[DFT (r2SCAN)] HgIn2Te4 (P-42m): max. Γ phonon freq. (computed cell) = 174.6 cm-1
[rVV10] Ge₂PtSe₅S (#8): max. Γ phonon freq. (computed cell) = 288.0 cm-1, enthalpy of mixing ΔH_mix from the C2/m end members Ge₂PtS₆ and Ge₂PtSe₆ = 10.76 meV/atom
[DFT (PBEsol)] K5AuBr4 (C2/m): max. Γ phonon freq. (computed cell) = 131.6 cm-1
[DFT (r2SCAN)] ordered GaAs₀.₅Sb₀.₅ (#122): max. Γ phonon freq. (computed cell) = 253.7 cm-1
[hybrid DFT (HSE06)] ordered Ba₀.₅Sr₀.₅I₂ (#166): max. Γ phonon freq. (computed cell) = 92.67 cm-1
[PET-OMat-S (machine-learned potential)] RuCr (#221): max. Γ phonon freq. (computed cell) = 247.3 cm-1
[DFT-LDA] bcc Cr: max. Γ phonon freq. (computed cell) = 306.1 cm-1, Poisson's ratio (Voigt–Reuss–Hill average) = 0.301, longitudinal wave velocity of the polycrystalline aggregate = 7.812 km/s, transverse sound velocity v_t of the polycrystalline aggregate = 4.168 km/s, elastic Debye temperature θ_D = 626.0 K [observed: Poisson's ratio = 0.209 (polycrystal), longitudinal speed of sound = 6608 m/s (293 K), transverse speed of sound = 4.076 km/s (cubic, 0 K), Debye temperature = 630 K (compiled low-temperature limit)]
[hybrid DFT (HSE06)] Fr₂PIBr₄ (#107): max. Γ phonon freq. (computed cell) = 344.3 cm-1, enthalpy of mixing ΔH_mix from the I4mm end members Fr₂PBr₅ and Fr₂PI₅ = 8.188 meV/atom
[r2SCAN+rVV10] SnPbF2Br2 (Pm): max. Γ phonon freq. (computed cell) = 345.7 cm-1, enthalpy of mixing ΔH_mix from the P21/m end members SnFBr and PbFBr = 0.147 meV/atom
[MACE-MPA-0+D3(BJ) (machine-learned potential)] FeO2 (P42nm), -0.8% uniaxial strain along [100]: max. Γ phonon freq. (computed cell) = 476.2 cm-1, E_strain = -0.014 meV/atom, uniaxial stress (tension positive) = 0.037 GPa
[rVV10] Bi₄GaIn₃S₄ (#1): max. Γ phonon freq. (computed cell) = 256.5 cm-1, enthalpy of mixing ΔH_mix from the C2/m end members InBiS and GaBiS = 0.921 meV/atom
[HSE06+D3] ordered InBr₂.₅Cl₀.₅ (#1): max. Γ phonon freq. (computed cell) = 248.6 cm-1, enthalpy of mixing ΔH_mix from the C2/m end members InCl₃ and InBr₃ = 1.621 meV/atom
[DFT (r2SCAN)] Ga₃Ir₃TiHf₂Mg₃ (#44): max. Γ phonon freq. (computed cell) = 359.6 cm-1, enthalpy of mixing ΔH_mix from the F4̄3m end members MgTiIrGa and MgHfIrGa = -0.543 meV/atom
[DFT (r2SCAN)] Y₂Ge₂O₇ (#12): max. Γ phonon freq. (computed cell) = 964.1 cm-1
[hybrid DFT (HSE06)] SnMnLi₂Se₄ (#82), -1.5% (001) biaxial strain: max. Γ phonon freq. (computed cell) = 347.4 cm-1, maximum spin magnetic moment on a single atom = 4.532 μB, E_strain = 1.199 meV/atom, average of the two in-plane principal stresses (tension taken as positive) = -0.509 GPa
[PET-OMat-S (machine-learned potential)] FeV₂Nb₃ (#10): max. Γ phonon freq. (computed cell) = 256.7 cm-1
[hybrid DFT (HSE06)] BiInRb₂BrCl₅ (#1): max. Γ phonon freq. (computed cell) = 235.4 cm-1, enthalpy of mixing ΔH_mix from the R3 end members Rb₂InBiCl₆ and Rb₂InBiBr₆ = -0.395 meV/atom
[DFT (r2SCAN)] Ti₂Na₂RbCsO₆ (#38): max. Γ phonon freq. (computed cell) = 809.6 cm-1
[optPBE-vdW] AlSe2 (C2/m): max. Γ phonon freq. (computed cell) = 366.9 cm-1
[HISS] SnCdLi₂TeSe₃ (#8): max. Γ phonon freq. (computed cell) = 344.4 cm-1, enthalpy of mixing ΔH_mix from the I4̄2m end members Li₂CdSnTe₄ and Li₂CdSnSe₄ = 6.806 meV/atom
[DFT (PBEsol)] tetragonal double perovskite WCaSr₂O₆: max. Γ phonon freq. (computed cell) = 822.9 cm-1
[HSE06+D3] AlNaP₂Se₄S₂ (#1): max. Γ phonon freq. (computed cell) = 553.0 cm-1, enthalpy of mixing ΔH_mix from the C2 end members NaAlP₂Se₆ and NaAlP₂S₆ = 5.910 meV/atom
[PET-OMAD-S (machine-learned potential)] InAuSr (#2): max. Γ phonon freq. (computed cell) = 143.9 cm-1
[DFT (PBEsol)] PbCaF₄ (#123): max. Γ phonon freq. (computed cell) = 364.9 cm-1, enthalpy of mixing ΔH_mix from the Fm3̄m end members CaF₂ and PbF₂ = 19.22 meV/atom
[optB86b-vdW] Se (Cmcm): max. Γ phonon freq. (computed cell) = 357.4 cm-1
[DFT (r2SCAN)] Li₄Cs₂Br₃Cl₃ (#23): max. Γ phonon freq. (computed cell) = 382.1 cm-1, enthalpy of mixing ΔH_mix from the P4̄m2 end members CsLi₂Br₃ and CsLi₂Cl₃ = 4.432 meV/atom
[hybrid DFT (HSE06)] Bi₄O₄TeS (#65): max. Γ phonon freq. (computed cell) = 477.9 cm-1
[DFT (PBEsol)] YSeF (P4/nmm): max. Γ phonon freq. (computed cell) = 323.4 cm-1
[SevenNet-l3i5+D3(BJ) (machine-learned potential)] Hg₄SeS₂Te (#6): max. Γ phonon freq. (computed cell) = 287.1 cm-1, enthalpy of mixing ΔH_mix from the Amm2 end members Hg₄S₃Te and Hg₄Se₃Te = -2.845 meV/atom
[DFT (PBEsol)] NaLaHf2O6 (R3): max. Γ phonon freq. (computed cell) = 798.8 cm-1
[hybrid DFT (HSE06)] Te₂SeSO₈ (#8): max. Γ phonon freq. (computed cell) = 1003 cm-1
[DFT (r2SCAN)] AgCuFr₂S₃O (#8): max. Γ phonon freq. (computed cell) = 541.8 cm-1